First-principles data

We ran SevenNet-0 (machine-learned potential) on tetragonal Ti₅PbSi₂ (No. 140) and found that its lowest Γ-point phonon frequency excluding acoustic modes (imaginary reported as negative) is 66.57 cm-1.
When cubic K₄HF₃ (No. 221) is calculated with evGW0@PBEsol, the calculated smallest valence-to-conduction band gap at the same k-point is 8.783 eV.
When Sc4ZrSe (C2/c) is calculated with r2SCAN, the calculated VBM–CBM gap is 0.00 eV.
When orthorhombic LaCuSn₂ (No. 63) is calculated with r2SCAN, the ρ_calc is 7.466 g/cm^3, the avg. NN distance rNN is 2.778 angstrom, the lattice parameter a is 4.565 angstrom, the b lattice parameter is 18.79 angstrom, the unit cell dimension c is 4.562 angstrom and the mean bond length between the Cu site and its 5 nearest neighbours is 2.628 angstrom.
We ran TM on orthorhombic CsUZrTe₅ (No. 51) (+1.5% shear, axes [001] and [010]) (remark: doubtful) and found that its total magnetic moment per atom is 0.23 μB/atom.
When tetragonal perovskite strontium hafnate ([110] axis strained uniaxially by -1.5%) is calculated with PET-MAD-S 1.6 (machine-learned potential), the strain energy is 2.740 meV atom⁻¹ and the uniaxial normal stress (compression negative) is -4.301 GPa.
We ran LDA+U on hexagonal germanium dioxide (GeO₂) (No. 194) and found that its electron band mass is 0.33 m0.
When trigonal Mo₂CrNbN₄ (No. 164) is calculated with HSE12s (remark: without LO-TO splitting), the highest-frequency Γ mode without LO–TO splitting is 725 cm-1.
We ran SevenNet-l3i5 (machine-learned potential) on orthorhombic PdCoPt₄ (No. 47) (remark: without LO-TO splitting) and found that its highest-frequency Γ mode without LO–TO splitting is 187 cm-1.
When orthorhombic Mo₃PtB₄ (No. 47) ([100] axis strained uniaxially by +1%) is calculated with PBEsol, the atomic volume is 10.3 Å³/atom.
When Y2Ga4ScAlN8 (Amm2) (-3% uniaxial strain along [001]) is calculated with r2SCAN, the atomic volume is 13.0 Å³/atom.
When orthorhombic Hf₄Co₂NiIr (No. 25) is calculated with PET-OMat-S (machine-learned potential), the incompressibility is 161 GPa.
When NiAg3 (I4/mmm) is calculated with PBEsol+SOC (remark: doubtful: the average over energy may be far from the value at the Fermi level itself, and can even change the other way), the D(E) averaged from about 0.2 eV below to about 0.2 eV above EF is 0.540 states/eV per atom.
We ran PBEsol+DMFT on tetragonal Mo₂Ag₂CuAl₃ (No. 99) and found that its largest lasting magnetic moment of any d shell in the paramagnetic regime is 0.289 μB, its largest instantaneous d-shell moment m_inst is 1.834 μB and its quasiparticle mass renormalization is 1.189.
When orthorhombic Co₂₁NiPt₂ (No. 71) (at 1.5 GPa) is calculated with r2SCAN, the total magnetic moment per atom is 1.71 μB/atom.
We ran rev-vdW-DF2 on tellurite (tellurium dioxide) ([001] axis strained uniaxially by -1.6%) and found that its atomic volume is 15.1 Å³/atom. Experimentally, unstrained TeO2 (Pbca) has a volume of 15.36 Å³/atom (diffraction).
When V2Ni3 (Cmcm) is calculated with PBEsol, the incompressibility is 218 GPa.
We ran SOGGA on orthorhombic BaPb₄S₅ (No. 71) and found that its electron band mass is 0.30 m0.
When rhombohedral BaP₂HfO₆ (No. 148) is calculated with HSE06, the electron band mass is 0.72 m0.
When tetragonal MoTi₄N₅ (No. 139) (using the HfTi₄N₅ cell parameters) is calculated with SevenNet-0 (machine-learned potential), the C44 is 58.37 GPa, the VRH Poisson's ratio is 0.323, the vL (polycrystal) is 7.873 km s⁻¹, the transverse acoustic velocity vT in polycrystalline form is 4.024 km s⁻¹ and the Debye temperature derived from elastic moduli is 620.7 K.
We ran TPSS on orthorhombic RuIrCo (No. 25) and found that its D(E) averaged from about 0.2 eV below to about 0.2 eV above EF is 1.242 states/eV per atom, its spin polarisation of the electronic states near the Fermi level is 0.72 % and its largest on-site spin moment is 1.070 μB.
We ran PBEsol on GeSiO4 (Cmmm) and found that its calculated smallest valence-to-conduction band gap at the same k-point is 3.048 eV.
When rhombohedral AlNiO₃ (No. 161) (using the TiNiO₃ cell parameters) is calculated with HSE12s, the largest on-site spin moment is 1.526 μB.
When NiAs-type AlAs (P63/mmc) (+1% biaxial strain in the (0001) plane) is calculated with LDA, the calculated VBM–CBM gap is 0.00 eV. Measurements on unstrained AlAs (zincblende, F-43m) find a band gap of 2.15 eV (300 K, indirect).